Calculated properties

HSE06 gives CsAlSeS (Ama2) (+0.5% uniaxial strain along [001]) a theoretical direct band gap of 3.964 eV.
M11-L predicts that stannite Cu2SiTe4Zn has a theoretical direct band gap of 0.908 eV. Experiment gives Cu2SiTe4Zn (I-42m) a band gap of 1.47 eV (stannite, 300 K, direct).
PBEsol predicts that the sodium lutetium oxide NaLuO2 (P63/mmc) (ε_[1-100] = +2%, uniaxial) has a theoretical direct band gap of 3.284 eV.
DD-PBE0 gives Ba4Cl5Sb (Immm) (lattice fixed to that of Ba4AsCl5) a theoretical direct band gap of 2.554 eV.
HSE12s gives the barium iridium hydride Ba2IrH5 (I4mm) (lattice fixed to that of Sr2IrH5) a theoretical direct band gap of 0.739 eV.
M06-SX predicts that ordered In0.5Al0.5P0.5Sb0.5 (P-4m2) has a theoretical direct band gap of 0.887 eV.
WC gives Al2NP (Pmc21) (at 12 GPa) a theoretical direct band gap of 0.714 eV.
RS-DDH predicts that Pb2SnBr6 (R-3m) (at 3 GPa) has a theoretical direct band gap of 3.045 eV.
GLLB-SC gives zinc-blende beryllium sulfide a theoretical direct band gap of 7.495 eV.
HSE06 predicts that magnesium tantalate (P42/mnm) (-1.5% (001) biaxial strain) has a theoretical direct band gap of 4.619 eV. In experiments on unstrained MgTa2O6 (P42/mnm), the band gap is 4.28 eV (absorption edge in optical transmission).
CAM-B3LYP gives ordered LiSrP0.5As0.5 (P-6m2) a theoretical direct band gap of 4.712 eV.
DD-r²SCANH+SOC predicts that K2Se (Pnma) has a theoretical direct band gap of 3.990 eV.
r²SCAN predicts that BaO6SbV (P312) has a theoretical direct band gap of 1.977 eV.
LDA predicts that AlNbO4 (Pnc2) (+1.6% uniaxial strain along [100]) has a theoretical direct band gap of 3.193 eV.
DD-r²SCANH predicts that Se2TeY2 (Immm) has a theoretical direct band gap of 2.977 eV.
LAK gives the magnesium hafnium nitride MgHfN2 (I-42d) a theoretical direct band gap of 3.328 eV.
PBEsol+D3 gives Au2MgSiSe2Te2 (C2) (on the lattice of Au2CdSiSe2Te2) a theoretical direct band gap of 0.818 eV.
optPBE-vdW predicts that Ga2GeN4Zn (Pmm2) has a theoretical direct band gap of 0.355 eV. In experiments on Ga2GeN4Zn (alloy, P63mc), the band gap is 3.02 eV.
SOGGA predicts that YScO4 (Cm) (-1% biaxial strain in the (010) plane) has a theoretical direct band gap of 3.593 eV.
GW (G₀W₀@PBEsol) gives ordered ZnS0.2Se0.8 (R3m) (+2.4% (11-20) biaxial strain) a theoretical direct band gap of 2.132 eV. In the lab, ZnS0.2Se0.8 (P63mc) shows a band gap of 2.84 eV (nanostructure, UV-vis absorption edge).
revM06 gives ordered Ga0.25Al0.75As0.25Sb0.75 (P3m1) a theoretical direct band gap of 1.637 eV.
HSE06 gives Mg3BeAs2O (P4/mmm) a theoretical direct band gap of 0.328 eV.
LDA gives SrMgS2O8 (R-3) a theoretical direct band gap of 6.053 eV.
HSE06 gives AsLaSSr (R3m) (sheared by +3.6% between the [11-20] and [0001] axes) a theoretical direct band gap of 1.624 eV.